First-principles data

[HISS] Ti₆Nb₂VZn₃ (Cmmm, #65), ε_biax = -2.4% in the (001) plane: atomic volume = 16.1 A^3/atom
[WC] Mg₂PbGeAs₄ (I-4, #82): atomic volume = 27.3 A^3/atom
[rMS-RPBEl] LaNiPdAs₂ (I-4m2, #119), ε_biax = +1.5% in the (110) plane: atomic volume = 18.6 A^3/atom
[PET-OMat-S (machine-learned potential)] Ag₂MgGeS₂Te₂ (Fmm2, #42): ΔEf = -0.37 eV atom⁻¹
[rVV10] YIrH6 (R-3m): atomic volume = 8.5 A^3/atom
[DFT (LDA)] Sn₃CdSSe₃ (R3m, #160) (remark: doubtful: the gap is so narrow that the bands may be inverted): CBM effective mass = 0.21 m₀
[hybrid DFT (HSE06)] SrPbCdO₂ICl (Cm, #8): calculated Eg^dir = 4.048 eV
[HISS] Pd₅Hg (C2/m, #12): calculated band gap Eg = 0.00 eV
[DFT (PBEsol)] CuAgB₂Se₄ (P-1, #2): mean density of states in a window of roughly ±0.4 eV centred on EF = 0.227 states/eV per atom, Hill-averaged shear modulus GH = 19.57 GPa, polycrystalline Young's modulus (Hill) = 49.35 GPa, highest Gamma-point phonon wavenumber of the calculated cell = 1018 cm^-1, Poisson's ratio νH in the Hill approximation = 0.261, polycrystalline longitudinal sound velocity = 3.292 km s⁻¹
[DFT (PBEsol)] KLa2RuO6 (C2/m) (remark: not the ground state): reciprocal of the direction-averaged inverse hole effective mass = 3.042 m₀, maximum atom-resolved spin moment = 1.658 μB
[hybrid DFT (HSE06)] WGeSi (P-62m, #189), keeping the RuGeSi lattice: calculated band gap Eg = 0.00 eV
[DFT (PBEsol)] Ag₄TeSe (P2₁, #4): polycrystalline shear wave velocity = 1.332 km s⁻¹, Debye temperature (elastic) = 163.7 K
[hybrid DFT (HSE06)] NbVN₂ (Pmm2, #25), (2+2) SL: ΔEf = -1.22 eV atom⁻¹
[vdW-DF-cx] Ta₂Au (Fmmm, #69): mean density of states in a window of roughly ±0.4 eV centred on EF = 0.656 states/eV per atom
[TPSS] Tl₂H₂IBr₃ (Fmm2, #42): atomic volume = 31.8 A^3/atom
[SevenNet-l3i5 (machine-learned potential)] TaNb₃N₄ (Cmm2, #35): atomic volume = 11.1 A^3/atom
[r2SCAN+SOC] η-AuSn₄ (Ccce, #68): atomic volume = 25.4 A^3/atom [observed: AuSn4 (Aea2): volume 24.84 Å³/atom (diffraction)]
[DFT (r2SCAN)] TiAuZnGa (Pmmm, #47): ΔEf = -0.38 eV atom⁻¹
[DFT (PBEsol)] BaO2 (Fm-3m): density = 5.041 g/cm^3, ⟨dNN⟩ = 2.626 angstrom, a-axis lattice constant = 6.065 angstrom, minimum pair distance r_min around Ba sites = 2.626 angstrom [observed: BaO2 (tetragonal, I4/mmm): density 5.43 g/cm³]
[r2SCAN+D3(BJ)] NbMoSe₃Te (P3m1, #156): density = 6.839 g/cm^3, ⟨dNN⟩ = 2.595 angstrom, a-axis lattice constant = 3.441 angstrom, lattice parameter c = 13.11 angstrom, average of the 6 shortest interatomic distances from the Nb site = 2.593 angstrom
[DFT (PBEsol)] Ti₄Cd₃Hg (I4/mmm, #139): mean density of states in a window of roughly ±0.2 eV centred on EF = 1.068 states/eV per atom, spin polarization ratio near the Fermi energy = -20.61 %, Hill-averaged shear modulus GH = 48.86 GPa, polycrystalline Young's modulus (Hill) = 126.5 GPa, elastic stiffness coefficient c11 = 147.2 GPa, elastic stiffness coefficient c12 = 67.43 GPa
[LAK] Al₈CoPtNi₂ (C2/m, #12): mean density of states in a window of roughly ±0.4 eV centred on EF = 0.301 states/eV per atom
[optB88-vdW] In₂GaBSb₂P₂ (Pmm2, #25): mean density of states in a window of roughly ±0.4 eV centred on EF = 0.143 states/eV per atom
[SevenNet-l3i5+D3(BJ) (machine-learned potential)] GdOF (P4/nmm, #129): ΔEf = -3.80 eV atom⁻¹ [observed: GdOF (R-3m): formation enthalpy -1201 kJ/mol, or -4.148 eV/atom (powder, 298 K, oxide melt drop solution calorimetry)]
[DFT (r2SCAN)] La₂PdCuGe₂ (P-6m2, #187), at 3 gigapascals: a-axis lattice constant = 4.277 angstrom, lattice parameter c = 8.310 angstrom, density = 7.479 g/cm^3, ⟨dNN⟩ = 2.722 angstrom, minimum first-shell distance around Pd = 2.470 angstrom, first-shell Pd bond distance (max.) = 2.470 angstrom
[DFT (PBEsol)] LuNaSSe (R-3m, #166): incompressibility = 51 GPa
[DFT (PBEsol)] InBSb2 (P-4m2): lowest ω_opt(Γ) (< 0 if imaginary) = 21.23 cm^-1
[r2SCAN+D3(BJ)-ATM] La2ZrScGe2 (Immm): mean density of states in a window of roughly ±0.2 eV centred on EF = 1.232 states/eV per atom
[rMS-RPBEl] In₃IrAu₂ (P4/mmm, #123): atomic volume = 18.7 A^3/atom
[CHGNet 0.3.0 (machine-learned potential)] SbFeO3 (Pm) (remark: not the ground state): atomic volume = 13.9 A^3/atom
[DFT (PBEsol)] HfZrSnC (P-3m1, #164): ΔEf = -0.87 eV atom⁻¹
[DFT (r2SCAN)] CsRbHCl (R3m, #160), ε_biax = +1.6% in the (0001) plane: atomic volume = 35.4 A^3/atom